Within hybrid DFT (HSE06), LiSePS [Pm, no. 6] is found to have a lowest optical phonon at the zone centre (negative if imaginary) of 112.6 cm⁻¹.
Within DFT (r2SCAN), KIrS2 [P3m1, no. 156] is found to have a formation energy of -0.76 eV/atom.
ZnAlPS [R3m, no. 160] was studied in PBEsol+U, where its hole mass (harmonic mean over directions) equals 0.367 m_e.
SnBr2 (tin(II) bromide) [C2/m, no. 12] (-0.75% uniaxial strain along [100]) was studied in rVV10, where its lowest optical phonon at the zone centre (negative if imaginary) equals 24.24 cm⁻¹.
Within r²SCAN+D3(BJ), ZrTe (zirconium monotelluride) [P4/nmm, no. 129] is found to have a volume of 25.1 Å³/atom. When ZrTe (P-6m2) is measured, the volume is 23.68 Å³/atom (diffraction).
Within hybrid DFT (HSE06), CuBiOTe [P4/nmm] is found to have a volume of 19.5 Å³/atom.
Within hybrid DFT (HSE06), ZrVSe3Te [P3m1, no. 156] is found to have a density of states within about 0.2 eV of the Fermi level of 0.261 states/eV per atom, a spin polarisation near the Fermi level of 52.19 % and a largest spin moment on one atom of 1.792 μB.
ScHf2N3 [P-3m1, no. 164] was studied in DFT-PBEsol, where its formation energy equals -2.00 eV/atom.